First-principles data

[evGW0@r2SCAN] InGa3As4 (I-42m): theoretical band gap = 1.13 eV; vs experiment: In0.25Ga0.75As (alloy, F-43m): band gap 1.18 eV (film, strained on GaAs, optical measurement)
[DFT (LDA)] Ba2Sr2P2O (I4/mmm), -1% (001) biaxial strain: theoretical band gap = 0.48 eV
[DFT-PBEsol] Zr2BiAsSe2 (Cm): theoretical band gap = 0.00 eV
[r2SCAN+rVV10+SOC] molybdenum dinitride (P-6m2): theoretical band gap = 1.00 eV
[PBE0] sodium aluminum dioxide (P63/mmc): theoretical band gap = 3.92 eV
[DFT-r2SCAN] Zr2PtPdGe2 (P-6m2): theoretical band gap = 0.00 eV
[WC] nickel monosilicide (Pmmn), +3.38% [001]/[010] shear strain: theoretical band gap = 0.00 eV; vs experiment: unstrained NiSi (Pnma): band gap 0 eV (a metal, no gap)
[DFT-HSE06] Mn2FeAl (P4/mmm), on the lattice of Mn2FeGa (remark: doubtful: it relaxed to a cell whose proportions differ from the given one's by over 8%): theoretical band gap = 0.00 eV